1. monoclinic InGa<sub>2</sub>BAs<sub>2</sub>P<sub>2</sub> in Cm, No. 8: DFT (PBEsol) formation energy -0.12 eV/atom
2. tetragonal MgIrZn in I4mm, No. 107: r2SCAN meta-GGA formation energy -0.32 eV/atom
3. hexagonal RhAl<sub>5</sub> in P-62m, No. 189: HSE06 hybrid DFT formation energy -0.37 eV/atom
4. BaPbMo2O6 in Fm-3m: MS0 formation energy -2.04 eV/atom
5. tetragonal RbMg<sub>4</sub>Sb<sub>3</sub> in P4/mmm, No. 123: r2SCAN+D4 (remark: doubtful: it includes the strain energy of another functional's geometry) formation energy -0.61 eV/atom
6. trigonal Ca<sub>3</sub>Bi<sub>2</sub> (calcium bismuthide) in P-3m1, No. 164: r2SCAN meta-GGA (remark: doubtful: it relaxed to a cell whose proportions differ from the given one's by over 8%) formation energy -1.03 eV/atom [measured: formation enthalpy = -448 kJ/mol (La2O3 type (D5_2), 298 K)]
7. rhombohedral Mg<sub>2</sub>InGa<sub>3</sub>O<sub>8</sub> in R-3m, No. 166: r2SCAN meta-GGA formation energy -2.29 eV/atom
8. NiPt3Al8 in Pm-3m: r2SCAN+rVV10 formation energy -0.80 eV/atom
9. rhombohedral Sc<sub>4</sub>Cu<sub>3</sub> in R-3m, No. 166: SevenNet-l3i5 (machine-learned potential) formation energy -0.20 eV/atom
10. Lu3C2 in P-3m1: DFT (PBEsol) formation energy -0.39 eV/atom
11. orthorhombic Ca<sub>2</sub>PdCuAl<sub>4</sub> in Amm2, No. 38: r2SCAN+SOC formation energy -0.54 eV/atom
12. hexagonal Mo<sub>2</sub>Al<sub>2</sub>C in P6<sub>3</sub>/mmc, No. 194: DFT (PBEsol) formation energy -0.18 eV/atom
13. trigonal Ta<sub>5</sub>NbCN<sub>2</sub> in P3m1, No. 156: DFT (PBEsol) formation energy -0.86 eV/atom
14. orthorhombic Ca<sub>4</sub>SeSF<sub>4</sub> in Cmmm, No. 65: r2SCAN meta-GGA formation energy -3.42 eV/atom
15. orthorhombic Cs<sub>2</sub>Li<sub>2</sub>MgZnS<sub>4</sub> in C222, No. 21: DFT (PBEsol) formation energy -1.30 eV/atom
16. cubic RhPb<sub>2</sub> in Fm-3m, No. 225: HSE06 hybrid DFT formation energy -0.18 eV/atom
17. monoclinic BaSrMgAs<sub>2</sub> in Cm, No. 8: DFT-LDA formation energy -1.18 eV/atom
18. Al5AsSb4 in Cm: r2SCAN meta-GGA formation energy -0.33 eV/atom
19. monoclinic InBiO<sub>4</sub> in P2/c, No. 13: rSCAN (remark: doubtful: it includes the strain energy of another functional's geometry) formation energy -1.34 eV/atom
20. Mo2RuNi in Cmmm: DFT (PBEsol) formation energy 0.02 eV/atom
21. rhombohedral RhPt<sub>2</sub>Al<sub>4</sub> in R-3m, No. 166: AM05 formation energy -1.02 eV/atom
22. trigonal V<sub>3</sub>S<sub>4</sub>Se<sub>2</sub> in P3m1, No. 156: rVV10 formation energy -0.87 eV/atom
23. AgTi in P-6m2: r2SCAN+rVV10 (remark: doubtful: it includes the strain energy of another functional's geometry) formation energy 0.04 eV/atom [measured: AgTi (P4/nmm): formation enthalpy = -3.199 kJ/mol (powder, direct synthesis calorimetry)]
24. rhombohedral Zr<sub>2</sub>In<sub>2</sub>N in R-3m, No. 166: r2SCAN meta-GGA formation energy -0.97 eV/atom
25. hexagonal PdNiBi in P-62m, No. 189: MACE-MPA-0 (machine-learned potential) formation energy 0.00 eV/atom
26. In5PAs4 in Imm2: DFT-LDA (remark: doubtful: it includes the strain energy of another functional's geometry) formation energy -0.19 eV/atom
27. VAu in P4/nmm: DFT (PBEsol) formation energy -0.02 eV/atom
28. tetragonal K<sub>2</sub>AlH<sub>5</sub> in P4/mmm, No. 123: vdW-DF3-opt1 formation energy -0.32 eV/atom
29. MgNb2O6 in Pbcn: MACE-MPA-0 (machine-learned potential) formation energy -2.82 eV/atom [measured: formation enthalpy = -2576 kJ/mol (powder, DSC heat of reaction of MgO with Nb2O5)]
30. monoclinic NbAl<sub>2</sub> in P2/m, No. 10: RPA@r2SCAN formation energy -0.25 eV/atom
31. VMnGa in I4mm: PET-OMat-S (machine-learned potential) formation energy -0.24 eV/atom
32. Na2MgZnAs2 in P-4m2: GAM formation energy -0.06 eV/atom